Computed values

AgSbTe2 (Amm2); SOGGA; electronic DOS in a window of about ±0.2 eV centered on the Fermi energy 0.417 states/eV per atom; Fermi-surface average of v_F 6.857 10⁵ m/s; G_Hill 20.80 GPa; Hill Young's modulus E_H 56.48 GPa; ν_H 0.358; longitudinal wave speed c_L in a polycrystal 3.488 km s⁻¹ [measured: AgSbTe2 (alloy, Fm-3m): longitudinal speed of sound = 2.758 km/s (97% dense, ultrasonic pulse-echo)]
Ta2Ru4CoNi (P4/mmm), -3% uniaxial strain along [001]; HSE06; electronic DOS in a window of about ±0.2 eV centered on the Fermi energy 0.620 states/eV per atom